compound; space group; system; theory; remark; calculated energy band gap [eV]; lab value
HfSnO4; P-4m2; -; WC; -; 1.9; -
ordered Cd0.75Zn0.25Se; P3m1; -; SCAN; -; 1.1; -
TiSe2; Pca2_1; at 2 GPa; PBEsol; doubtful: the gap is so narrow that the bands may be crossed or inverted; 0.1; TiSe2 (P-3m1) at ambient pressure: band gap 0.07 eV
Sn4S7Se; P3m1; -; HSE06; -; 1.3; -
NaCl-type YbTe; -; -; HSE06+SOC; -; 0.9; band gap 2.0 eV
ordered PbS0.5Se0.5; -; 2D sheet; PBE; -; 1.3; -
Ga6AlP3As4; R3m; [11-20] axis strained uniaxially by +3%; AM05; -; 0.8; -
MgZn2O3; P3m1; +3% equibiaxial strain in (10-10); PBEsol; -; 1.0; MgZn2O3 (alloy, P63mc): band gap 3.99 eV (film, optical transmission)